CrSbS (space group P213, #198) by r2SCAN meta-GGA (remark: without LO-TO splitting) => highest optical phonon frequency at Γ 310 cm⁻¹
SrFe12O19 (space group P63/mmc) by r²SCAN+U (remark: without LO-TO splitting) => highest optical phonon frequency at Γ 730 cm⁻¹; vs experiment: SrFe12O19 (hexagonal M-type hexaferrite, P63/mmc): highest zone-centre phonon = 734 cm⁻¹ (film, 300 K, Raman)
Ca4P2Te (space group Fd-3m, #227) by r²SCAN+rVV10 (remark: without LO-TO splitting) => highest optical phonon frequency at Γ 314 cm⁻¹
InTiF6 (space group P-1, #2) by r²SCAN+U (remark: without LO-TO splitting) => highest optical phonon frequency at Γ 610 cm⁻¹
Ba2InTeS5 (space group Cmc21, #36) by r²SCAN+rVV10 (remark: has imaginary modes; without LO-TO splitting) => highest optical phonon frequency at Γ 334 cm⁻¹
In3AsSe3 (space group Pmn21, #31) by r²SCAN+rVV10 (remark: without LO-TO splitting) => highest optical phonon frequency at Γ 247 cm⁻¹
Li4SrBi2 (space group R-3m, #166) by r2SCAN meta-GGA (remark: without LO-TO splitting) => highest optical phonon frequency at Γ 364 cm⁻¹
Pb2ZrTiO6 (space group I4mm) by r2SCAN meta-GGA (remark: has imaginary modes; without LO-TO splitting) => highest optical phonon frequency at Γ 809 cm⁻¹
Sr3CaRhO6 (space group R-3c, #167) by r2SCAN meta-GGA (remark: without LO-TO splitting) => highest optical phonon frequency at Γ 587 cm⁻¹
BaMnSn2F8 (space group P-1, #2) by r²SCAN+U+rVV10 (remark: has imaginary modes; without LO-TO splitting) => highest optical phonon frequency at Γ 391 cm⁻¹
Cu2ScO4 (space group I41/a) by r2SCAN meta-GGA (remark: without LO-TO splitting) => highest optical phonon frequency at Γ 669 cm⁻¹
Li2BeSiS4 (space group I-4, #82) by r2SCAN meta-GGA (remark: without LO-TO splitting) => highest optical phonon frequency at Γ 542 cm⁻¹